DFT results

We ran SevenNet-0 (machine-learned potential) on PtNi<sub>3</sub>Ge<sub>4</sub> (Pmc2<sub>1</sub>, orthorhombic) (+4.5% uniaxial strain along [100]) and found that its cell volume per atom is 14.5 A^3/atom.
When GeSi<sub>2</sub> (Imm2, orthorhombic) (+1.6% biaxial strain in the (001) plane) is calculated with Tersoff (force field), the minimum optical phonon frequency ω<sub>min</sub> at the Γ point (imaginary modes negative) is 150.8 cm-1.
When TaSiC2 (P63mc) is calculated with PBEsol, the formation enthalpy is 0.09 eV/atom.
We ran r²SCAN on ordered GaP<sub>0.5</sub>As<sub>0.5</sub> (P3m1, trigonal) (+4.5% biaxial strain in the (0001) plane) and found that its relative change in the (0001) interplanar spacing is -1.699 %.
When HgCuSTe (R3m, rhombohedral) is calculated with PET-OMat-S (machine-learned potential), the formation enthalpy is -0.06 eV/atom.
We ran PBEsol on Hf<sub>2</sub>PtNiSi<sub>2</sub> (P2<sub>1</sub>/m, monoclinic) (on the lattice of Ti2PtNiSi2) and found that its electronic DOS in a window of about ±0.4 eV centered on the Fermi energy is 0.318 states/eV per atom.
When PbF<sub>2</sub> (Fm-3m, cubic) (+4.5% shear strain between [110] and [001]) is calculated with PBE, the minimum optical phonon frequency ω<sub>min</sub> at the Γ point (imaginary modes negative) is 82.93 cm-1, the one-third of the trace of the high-frequency dielectric tensor is 3.292 and the n<sub>∞</sub> (orientational average) is 1.815. In experiments on unstrained PbF2 (CaF2 type, Fm-3m), the refractive index is 1.767 (at 589 nm). In experiments on unstrained PbF2 (fluorite, Fm-3m), the electronic permittivity is 2.9 (approximate value).
We ran PBE+U on K<sub>2</sub>LiFe<sub>3</sub>F<sub>12</sub> (C2/m, monoclinic) and found that its cell volume per atom is 15.7 A^3/atom.
We ran LAK on B2MnMo (#109) and found that its calculated energy band gap is 0.00 eV.
When CuBiF<sub>4</sub> (R-3m, rhombohedral) (at 7.5 GPa) is calculated with HSE03, the calculated minimum direct energy gap is 2.421 eV.
We ran PBEsol on ordered Ge<sub>0.5</sub>Si<sub>0.5</sub>C (P3m1, trigonal) (+1.2% biaxial strain in the (11-20) plane) and found that its calculated energy band gap is 2.07 eV.
We ran PBE on Bi<sub>4</sub>SbO<sub>4</sub>Br (C2/m, monoclinic) and found that its formation enthalpy is -0.84 eV/atom.
We ran GFN1-xTB (tight binding) on TiO<sub>2</sub>-B (-3% biaxial strain in the (001) plane) (remark: doubtful) and found that its electron band mass is 2.12 m0. Measurements on unstrained TiO2 (anatase, I41/amd) find an electron mass of 1 m_e (smallest effective mass, slightly oxygen-deficient).
When Nb<sub>5</sub>N<sub>6</sub> (P6<sub>3</sub>/mcm, hexagonal) is calculated with PBE, the unit-cell parameter a is 5.225 Å, the cell parameter along the c axis is 10.40 Å, the D<sub>calc</sub> is 7.408 g cm⁻³ and the average nearest-neighbour interatomic distance is 2.156 Å. As measured, it has a = 5.193, c = 10.38 Å (diffraction).
When PbSi<sub>2</sub>C<sub>3</sub> (P6<sub>3</sub>mc, hexagonal) (+3% biaxial strain in the (11-20) plane) is calculated with HSE06@PBE, the calculated minimum direct energy gap is 1.342 eV.
When Ca<sub>2</sub>SrTi<sub>3</sub>O<sub>9</sub> (Cmmm, orthorhombic) (at 4 GPa) is calculated with PET-MAD-S 1.6 (machine-learned potential), the cell volume per atom is 11.3 A^3/atom.